Formula & Space group & Case & Theory & Remark & Result & experimental value \\
\hline
MnCu2 & P21/m & - & PBEsol+DMFT & - & calculated electronic band gap 0.0 eV & - \\
SrPd5Ge2 & Immm & - & PET-OMat-S (machine-learned potential) & - & VRH shear modulus G 39.90 GPa; Hill-averaged Young's modulus 105.5 GPa; polycrystalline Poisson's ratio ν (Hill average) 0.323; polycrystalline longitudinal elastic wave velocity vl 4.198 km/s; transverse wave speed cT in a polycrystalline solid 2.148 km/s; Debye temperature ΘD from the average sound velocity 271.6 K & - \\
FeRu6Zn & P4/mmm & - & MACE-MPA-0 (machine-learned potential) & - & formation enthalpy 0.2 eV atom⁻¹ & - \\
rock-salt KH & - & - & PBEsol+D3(BJ) & - & polycrystalline Poisson's ratio ν (Hill average) 0.205; polycrystalline longitudinal elastic wave velocity vl 4.533 km/s; transverse wave speed cT in a polycrystalline solid 2.762 km/s; Debye temperature ΘD from the average sound velocity 332.5 K & - \\
InAl3STe5 & Cm & - & r2SCAN & doubtful: it includes the strain energy of another functional's geometry & formation enthalpy -0.6 eV atom⁻¹ & - \\
ScZrP2 & R-3m & - & PBEsol & - & lowest zone-center optical phonon frequency (negative if imaginary) 180.9 cm⁻¹ & - \\
Co2Pt7 & P-31m & - & MACE-MPA-0 (machine-learned potential) & - & formation enthalpy -0.1 eV atom⁻¹ & - \\
Ni3Al5 & C2/m & -1.5% biaxial strain parallel to (001) & PBEsol & - & mean atomic volume 13 Å^3/atom & - \\
HfAgZn2 & Fm-3m & - & MACE-MPA-0 (machine-learned potential) & - & VRH shear modulus G 49.08 GPa; Hill-averaged Young's modulus 127.5 GPa; C11 143.8 GPa; C12 86.13 GPa; C44 70.13 GPa; polycrystalline Poisson's ratio ν (Hill average) 0.298 & - \\
MnCr2SiSe6 & R3 & - & HSE06 & - & cell length a 6.410 Å; c-axis length 17.29 Å; ρ_calc 5.351 g/cm³; mean distance to the closest neighbouring atom 2.490 Å; minimum first-shell distance around Mn 2.588 Å; longest center-to-vertex distance in the Mn coordination polyhedron 2.743 Å & - \\
CAtN & R3m & - & rVV10 & - & lowest zone-center optical phonon frequency (negative if imaginary) 162.0 cm⁻¹ & - \\
LiHfRhSn & F-43m & - & HSE06 & - & calculated electronic band gap 1.8 eV & - \\
Sr3Sc2O6 & I4/mmm & - & WC & - & hole effective mass mh* harmonically averaged over directions 1.246 m0 & - \\
PbSnZn2S4 & R3m & - & PBEsol & - & mean atomic volume 20 Å^3/atom & - \\
Al6GaP4As3 & R3m & -0.8% biaxial strain parallel to (0001) & r2SCAN & - & average electron effective mass 0.33 m0 & - \\
Ba3CaGe2O9 & P-3m1 & on the lattice of Ba3CaSn2O9 & r2SCAN & - & near-Fermi-level density of states (DOS, window half-width ≈ 0.4 eV) 0.749 states/eV per atom & - \\
cubic Hf3N4 & I-43d & uniaxially strained by -1.2% along [111] & HSE06 & - & calculated electronic band gap 1.9 eV & unstrained Hf3N4 (cubic (c-Hf3N4), I-43d): band gap 1.8 eV \\
Zr2TaMn3 & P4/mmm & uniaxially strained by -0.8% along [001] & PBEsol & - & mean atomic volume 15 Å^3/atom & - \\
FeNi3S4 & P-43m & +2% biaxial strain parallel to (001) & PBEsol+DMFT & - & largest paramagnetic-state d-shell local moment at long times 0.661 μ_B; largest instantaneous d-shell magnetic moment 1.906 μ_B; mass enhancement m*/m 1.589 & - \\
CuZnS2O8 & C2/m & - & SevenNet-l3i5 (machine-learned potential) & - & formation enthalpy -1.2 eV atom⁻¹ & - \\
C3H9ClSi & P21/m & - & rVV10 & doubtful & hole effective mass mh* harmonically averaged over directions 1.872 m0 & - \\
beta-TeO3 & - & - & LDA & - & calculated electronic band gap 1.5 eV & band gap 3.25 eV (VF3-type rhombohedral (phase I, beta-TeO3), powder) \\
PtNi2Cu2Al5 & P4mm & - & PBEsol+SOC & - & calculated electronic band gap 0.0 eV & - \\
Cu4Se3 & I41/amd & - & MACE-MPA-0 (machine-learned potential) & - & mean atomic volume 22 Å^3/atom & - \\
V8Ga4BC3 & R3m & -0.8% biaxial strain parallel to (0001) & PBEsol & - & mean atomic volume 12 Å^3/atom & - \\
NbW3S4Se4 & Imm2 & ε = +3% along [001], all other strain components zero & GFN1-xTB (tight binding) & - & near-Fermi-level density of states (DOS, window half-width ≈ 0.4 eV) 0.385 states/eV per atom; strain energy per atom 7.876 meV per atom; σ_uniaxial (tensile > 0) 4.506 GPa & - \\
Pt2SSe3 & - & two-dimensional crystal, with the lattice vectors of Ge2SSe3 & HSE03 & doubtful & ionisation energy 6.1 eV & - \\
AgAuIn4 & Ama2 & - & r2SCAN & - & ρ_calc 9.159 g/cm³; mean distance to the closest neighbouring atom 2.857 Å; cell length a 13.10 Å; b-axis length 12.10 Å; c-axis length 6.988 Å & - \\
AuSnAs & C2 & - & WC & - & calculated electronic band gap 0.0 eV & - \\
Te4As3PSe2 & Cm & - & optB88-vdW & doubtful: it includes the strain energy of another functional's geometry & formation enthalpy 0.0 eV atom⁻¹ & - \\
Sr2CrNbO6 & C2/m & nonmagnetic calculation & RPA@r2SCAN & doubtful: it includes the strain energy of another functional's geometry & energy relative to the FM-initialized state 1477 meV per Cr atom & - \\
HfRu6Sn & P4/mmm & - & mBEEF & - & near-Fermi-level density of states (DOS, window half-width ≈ 0.2 eV) 1.274 states/eV per atom & - \\